How well do first-principles methods describe Sr6YSc(BO3)6 (R-3)?

Volume. Calculations give 12.55 Å³/atom with r²SCAN. In the lab it is 12.62 Å³/atom (diffraction).